Calculated properties

monoclinic LiBaAlF6 (P2_1/c, No. 14) by hybrid DFT (HSE06) => calculated E_g 9.87 eV
Ba4ZnTiTa2O12 (P4/mmm) by DFT (r2SCAN) => calculated E_g 1.66 eV
trigonal LiBaLaBr6 (P-31c, No. 163) by r²SCAN+rVV10 => calculated E_g 4.48 eV
orthorhombic Na2MgTe2 (Ibam, No. 72) by hybrid DFT (HSE06) => calculated E_g 2.96 eV
orthorhombic RbBi2Cl7 (Cmmm, No. 65) by hybrid DFT (HSE06) => calculated E_g 2.65 eV
Sr16Ru15O48 (P-1) by hybrid DFT (HSE06) => calculated E_g 0.00 eV
triclinic C26H28N6 (P-1, No. 2) by hybrid DFT (HSE06) => calculated E_g 4.49 eV
rhombohedral Na4Y3BiO8 (R-3m, No. 166) by DFT (r2SCAN) => calculated E_g 3.63 eV
monoclinic WH2Br6 (C2/c, No. 15) by hybrid DFT (HSE06) => calculated E_g 1.31 eV
RbNbOBr4 (C2) by hybrid DFT (HSE06) => calculated E_g 2.87 eV
tetragonal RbKTl2Pb2 (P4mm, No. 99) by hybrid DFT (HSE06) => calculated E_g 0.00 eV
cubic K2CdNpO6 (Fm-3m, No. 225) by hybrid DFT (HSE06) => calculated E_g 0.00 eV
tetragonal Cs5P2I (I4/mcm, No. 140) by r²SCAN+rVV10 => calculated E_g 0.36 eV
GdAl3(BO3)4 (C2) by hybrid DFT (HSE06) => calculated E_g 7.06 eV; vs expt.: GdAl3(BO3)4 (R32): optical gap 7.08 eV (UV transmission cut-off edge)
monoclinic Na2CrPuS4 (P2/m, No. 10) by DFT (r2SCAN) => calculated E_g 0.00 eV
triclinic C8H12Cl4FeN6 (P-1, No. 2) by hybrid DFT (HSE06) => calculated E_g 1.76 eV